SrPbW2Se8 [I-4] was studied in AK13, where its hole effective mass (harmonic mean over directions) equals 1.287 m0.

the Nb-Ru-Al compound NbRu4Al3 [I4/mmm] was studied in vdW-DF (remark: doubtful: it includes the strain energy of another functional's geometry), where its total energy with respect to the P4/mmm-ordered phase equals 19.33 meV atom⁻¹.

Within hybrid DFT (HSE06), RaCr2Bi2 [I4/mmm] (+2% biaxial strain in the (110) plane, other dimensions held) is found to have a net spin moment of 0.00 μB/atom.

platinum gallium germanide (Pt6GaGe) [I-42m] was studied in DFT (PBEsol), where its density of states within about 0.2 eV of the Fermi energy equals 0.543 states/eV per atom.

the Co-Ni-Cu compound CoNi3Cu2 [P-3m1] was studied in hybrid DFT (HSE06) (remark: doubtful), where its atomic volume equals 11.9 Å³ per atom.

In the lab, GeO2 (rutile, P42/mnm) shows a band gap of 4.68 eV. Within MS2, alpha-cristobalite germania is found to have a calculated bandgap energy of 3.66 eV.

Within SevenNet-0 (machine-learned potential), yttrium bismuth telluride (Y2BiTe) [Fd-3m] is found to have an enthalpy of formation of -1.17 eV per atom.

Lu2 S2 Te1 [Immm] was studied in DFT (PBEsol), where its hole effective mass (harmonic mean over directions) equals 0.292 m0, its G_Hill equals 28.14 GPa, its E_VRH equals 71.32 GPa, its Hill-averaged Poisson ratio equals 0.267 and its longitudinal acoustic velocity (polycrystalline average) equals 3.659 km s⁻¹.

V5MnCo4 [P4/mmm] was studied in MACE-MPA-0 (machine-learned potential) (remark: doubtful: it relaxed to a cell whose proportions differ from the given one's by over 8%), where its atomic volume equals 11.9 Å³ per atom.

Experiment gives HfN (Fm-3m) a volume of 11.53 Å³/atom (diffraction). Within SOGGA11, HfN (hafnium mononitride) [P63/mmc] (starting from the P63/mmc structure) is found to have an atomic volume of 11.6 Å³ per atom.

W8Pt [I4/mmm] was studied in rSCAN (remark: doubtful: it includes the strain energy of another functional's geometry), where its enthalpy of formation equals 0.11 eV per atom.

Within PBEsol+DMFT, ilmenite-type ZnTiO3 [R-3] (+1% biaxial strain in the (0001) plane) is found to have a largest long-lived d-shell local moment in the paramagnetic state of 0.040 μB and a largest instantaneous d-shell moment m_inst of 1.168 μB.

Within DFT (r2SCAN), Ba2FeTaO6 (barium iron tantalate) [P4/mmm] (biaxially strained by -1.6% in the (001) plane) (remark: not the ground state) is found to have a calculated bandgap energy of 0.00 eV.

C4H5N3O5 [P-1] (under 3 GPa) was studied in DFT (r2SCAN), where its hole effective mass (harmonic mean over directions) equals 2.831 m0.

the Cr-Ru-Rh compound CrRu2Rh6 [C2/m] (biaxially strained by +2.4% in the (001) plane) was studied in PBEsol+DMFT, where its calculated bandgap energy equals 0.00 eV.

Within DFT (r2SCAN), the Cu-In-Ga compound Cu2InGa4 [C2/m] (remark: doubtful: it includes the strain energy of another functional's geometry) is found to have an enthalpy of formation of 0.06 eV per atom.

the Ba-Ca-Ta-Ir compound Ba3CaTa4Ir4 [I4mm] ([100] axis strained uniaxially by +2.4%) was studied in DFT (PBEsol), where its density of states within about 0.4 eV of the Fermi energy equals 0.842 states/eV per atom, its strain energy equals 5.126 meV atom⁻¹ and its applied uniaxial stress (σ > 0 for tension) equals 2.561 GPa.

As measured, C10H8FNO2S (P-1) has a volume of 10.51 Å³/atom (113 K, diffraction). C10H8FNO2S [P-1] was studied in r²SCAN+D3(BJ), where its atomic volume equals 10.2 Å³ per atom.

barium platinum copper antimonide (Ba2PtCuSb2) [P-6m2] was studied in MACE-MPA-0 (machine-learned potential), where its lowest optical phonon frequency at Γ (imaginary shown as negative) equals 46.83 cm-1.

Within DFT (r2SCAN), Ge2 Hg1 Mg1 P4 [I-4] ([001] axis strained uniaxially by -1.2%) is found to have a threshold energy for strong absorption (10 per micrometer) of 2.133 eV, a reflectance at 589 nm of 39.25 %, a RI at 589 nm of 4.314, an imaginary refractive index (589 nm) of 0.405, a RI at 193 nm of 1.603 and an imaginary refractive index (193 nm) of 2.345.

Mo3 Nb1 Se7 Te1 [P3m1] (biaxially strained by +2% in the (0001) plane) was studied in HSE06+D3(BJ) (remark: doubtful: the average over energy may be far from the value at the Fermi level itself, and can even change the other way), where its density of states within about 0.4 eV of the Fermi energy equals 0.186 states/eV per atom.

Within DFT (r2SCAN), Li4Ba2SrCaP4 [C2/m] (+1.5% uniaxial strain along [100], other dimensions held) (remark: doubtful) is found to have a conduction-band effective mass of 0.53 m0.

Within DFT (r2SCAN), Ge1 I2 O2 Sn1 [P4mm] (remark: doubtful: it includes the strain energy of another functional's geometry) is found to have an enthalpy of formation of -0.88 eV per atom.

Within DFT (LDA), Ga7AlS8 [P3m1] (remark: doubtful: it includes the strain energy of another functional's geometry) is found to have an enthalpy of formation of -0.75 eV per atom.